[BEEF-vdW] Cd4SnS3Te2 (R3m, #160), (11-20) facet, 4.1 Å film: ionization potential = 5.65 eV
[SCAN] SnInS2Br (P21/m), sheet, 2 layers: ionization potential = 6.42 eV
[DFT (r2SCAN)] RbCdInCl6 (P312), (11-20) surface, 13.3 Å film: ionization potential = 7.67 eV
[DFT (LDA)] NaAuO2 (Cmcm, #63), (100) facet, 9.0 Å film: ionization potential = 4.86 eV
[HSE06+D3] N2S3Cl2 (P21, #4), two-dimensional crystal, 2 layers (remark: doubtful): ionization potential = 6.58 eV
[DFT-PBEsol] KN3 (R-3m, #166), (11-20) facet, 8.3 Å film: ionization potential = 4.95 eV
[hybrid DFT (HSE06)] CaBiO3 (P21/c), (010) surface, 12.0 Å film: ionization potential = 6.06 eV
[HISS] SrSnO3 (Cmcm, #63), (110) facet, 12.2 Å film: ionization potential = 6.30 eV [expt.: SrSnO3 (Pnma): ionisation energy 8.024 eV (film, 11 nm, in situ UPS)]
[DFT (LDA)] Li2Ba2PSb (P-6m2, #187), (11-20) facet, 7.0 Å film: ionization potential = 3.10 eV
[DFT-PBEsol] LaYO3 (P6/mmm, #191), (10-11) facet, 16.2 Å film: ionization potential = 3.96 eV
[DFT-PBEsol] Sc2MoO6 (P42/mnm, #136), (001) facet, 9.3 Å film: ionization potential = 4.71 eV
[TPSS] RbKCaH4 (I4mm), (100) surface, 11.0 Å film: ionization potential = 4.12 eV
[HISS] NaCuZrTe3 (Pnma, #62), (001) facet, 16.3 Å film: ionization potential = 5.25 eV
[hybrid DFT (HSE06)] Pb4SSe3 (P21/m, #11), (001) facet, 12.1 Å film: ionization potential = 4.73 eV
[rVV10] Bi2Te3 (R3m, #160), two-dimensional crystal, 2 layers (remark: doubtful): ionization potential = 5.24 eV [expt.: Bi2Te3 (R-3m): ionisation energy 5.3 eV (photoemission threshold)]
[TASK] NiAs-type MgTe (P63/mmc), (11-20) surface, 12.5 Å film: ionization potential = 6.10 eV